DFT results

Formula	Symmetry	System	Method	Remark	Result	observed
barium magnesium nickel phosphide (BaMgNi5P2)	P4/mmm, No. 123	-	r²SCAN	-	lattice constant a 3.960 Å; lattice constant c 8.886 Å; density 6.163 g/cm³; mean distance to the nearest neighbour 2.380 Å; shortest distance from Ba to its first shell of neighbours 3.423 Å; longest distance from Ba to its first shell of neighbours 3.460 Å	-
Al3N2As	Cmc21, No. 36	+0.75% biaxial strain in the (001) plane	HSE06	-	lattice constant a 10.36 Å; lattice constant b 5.849 Å; lattice constant c 5.349 Å; density 3.768 g/cm³; mean distance to the nearest neighbour 2.004 Å; shortest distance from N to its first shell of neighbours 1.909 Å	-
Gd3SbO3	C2/m, No. 12	at 5 GPa	PBEsol	not the ground state	lattice constant a 12.93 Å; lattice constant b 3.842 Å; lattice constant c 11.53 Å; density 8.493 g/cm³; mean distance to the nearest neighbour 2.336 Å; shortest distance from Gd to its first shell of neighbours 2.184 Å	Gd3SbO3 (C2/m): a = 13.272, b = 3.897, c = 11.878 Å (293 K, X-ray diffraction, on the paper's own axes)
Cd-In-Al compound Cd3In2Al	Cmmm, No. 65	-3.6% biaxial strain in the (001) plane	r²SCAN	-	lattice constant a 5.050 Å; lattice constant b 16.91 Å; lattice constant c 3.164 Å; density 7.298 g/cm³; mean distance to the nearest neighbour 2.947 Å; shortest distance from In to its first shell of neighbours 3.112 Å	-